Computed values

formula & space group & experiment & theory & computed smallest direct band-gap energy E$_g$,dir [eV] \\
\hline
β-Ag$_3$O$_4$V & - & - & r2SCAN+rVV10 & 1.03 \\
HgI$_4$Pb & P1 & - & HSE06 & 2.62 \\
AsKS$_2$ & C2/c & - & HSE06 & 2.63 \\
BrIn$_2$PS & P3m1 & - & HSE06 & 1.24 \\
PbReO4I & P3m1 & - & HSE06 & 2.78 \\
rhombohedral GeSe & - & GeSe (Pnma): smallest direct gap 1.15 eV (single crystal, room-temperature absorption) & HSE06 & 0.64 \\
LiLuO2 & I41/amd & - & HSE06 & 5.89 \\
BaFHO & Pmn2$_1$ & - & HSE06 & 6.25 \\